Simulation summary

| formula | space group | case | theory | remark | result | lab value |
|---|---|---|---|---|---|---|
| MgGaAl2 | P4/mmm | - | r2SCAN | - | formation energy per atom -0.01 eV per atom | - |
| Fe2Co3Al | P-3m1 | - | r2SCAN | - | maximum local magnetic moment 3.00 μ_B; μ0M 1.71 T; magnitude of the spin polarisation of the Fermi-level density of states 100 %; energy change from FM to the most stable non-FM ordering 142 meV per magnetic atom | - |
| Ga2Ge2AsTe | P-3m1 | - | r2SCAN+rVV10 | - | theoretical density 5.36 g/cm³; decomposition energy ΔEd (compound minus competing phases) 45 meV atom⁻¹; E_coh per atom 3.53 eV per atom | - |
| PtSn4 | Ccce | - | r2SCAN | - | formation energy per atom -0.22 eV per atom | - |
| EuSb11As12Te35I | Cm | - | r2SCAN+rVV10 | - | atomic volume 31.9 A^3/atom | - |
| MoSiN3H | R3m | - | r2SCAN+D4 | - | magnetic moment 0.00 μB per atom | - |
| ErCuOS | R-3m | - | the study of doping limits (r2SCAN, against HSE06's band edges) | - | p-type pinning energy relative to the VBM -0.57 eV; n-type doping limit below the CBM 1.85 eV | - |
| Cs2NaGdHF5 | P3m1 | - | r2SCAN | - | atomic volume 18.9 A^3/atom | - |
| AgTa4S8 | P6_3mc | - | r2SCAN | - | shear modulus μ 24 GPa; Young's modulus 64 GPa | - |
| TaNbSi | P-62m | - | r2SCAN | - | magnetic moment 0.00 μB per atom | - |
| MgSe | P63/mmc | - | r2SCAN | - | calculated lowest direct bandgap 2.67 eV | MgSe (zinc blende, F-43m): band gap 4.05 eV (300 K) |
| Ra(NO3)2 | Pa-3 | (110) surface | r2SCAN+rVV10 | - | surface energy 0.38 J m-2 | - |
| BiRh2Te3 | P2_1 | - | r2SCAN | - | magnetic moment 0.00 μB per atom | - |
| Li2MgSiTe3Se | Pna2_1 | - | HSE06 | - | calculated lowest direct bandgap 2.73 eV; calculated band gap with SOC 2.49 eV | - |
| Na2AgMoCl6 | P-31c | - | r2SCAN+rVV10 | - | theoretical density 3.20 g/cm³; decomposition energy ΔEd (compound minus competing phases) 19 meV atom⁻¹; E_coh per atom 3.41 eV per atom | - |
| Ti2AuO | P6_3/mmc | - | r2SCAN | the magnetic order is undecided | magnetic moment 0.06 μB per atom | - |
| La4Zn2NbVO12 | P-1 | - | r2SCAN | the magnetic order is undecided | magnetic moment 0.10 μB per atom | - |
| Ca2Gd3Bi3TeO13 | C2/m | - | r2SCAN | - | theoretical density 6.31 g/cm³; decomposition energy ΔEd (compound minus competing phases) 56 meV atom⁻¹; E_coh per atom 5.30 eV per atom | - |
| NiIr3Zn4 (321) | Im-3m | - | r2SCAN | - | surface energy 2.12 J m-2 | - |
| CuNi3Te8 | P-3m1 | - | r2SCAN+rVV10 | - | magnetic moment 0.00 μB per atom | - |
| Ti2NbN4 (010) | Cmmm | - | PBEsol | - | work function φ 4.25 eV | - |
| In15GaN16 | P-42m | - | r2SCAN+rVV10 | - | magnetic moment 0.00 μB per atom | - |
| CsHf2S4 (001) | P2_1/m | - | r2SCAN | - | surface energy 0.26 J m-2 | - |
| LiNi12In28 | Pm-3m | - | r2SCAN | - | magnetic moment 0.00 μB per atom | - |
| NaSr2Ni2Zn | P-3m1 | - | r2SCAN+rVV10 | - | formation energy per atom -0.09 eV per atom | - |
| AlV2Se4 | P-1 | - | r2SCAN+rVV10 | - | B0 74 GPa | - |
| Y3Al2B3O12 | Ia-3d | - | r2SCAN | - | atomic volume 9.3 A^3/atom | - |
| BaYb4Te5 (10-17) | R-3m | - | r2SCAN+rVV10 | - | surface energy 0.62 J m-2 | - |
| TaV4W17SnAs | I4mm | - | r2SCAN | the magnetic order is undecided | maximum local magnetic moment 0.32 μ_B; μ0M 0.01 T; magnitude of the spin polarisation of the Fermi-level density of states 3 %; energy change from FM to the most stable non-FM ordering 0.0 meV per magnetic atom | - |
| MgNbO3 | P-1 | H interstitial | the study of a defect (r2SCAN, against HSE06's band edges) | - | ΔHf of the defect at EF = E_VBM + Eg/2 in its most favorable growth limit 2.03 eV | - |
| K3BiSe4 | Pnma | - | r2SCAN | - | B0 15 GPa | - |
| zinc blende CdS | F-43m | - | r2SCAN | - | atomic volume 25.3 A^3/atom | volume 24.81 Å³/atom (diffraction) |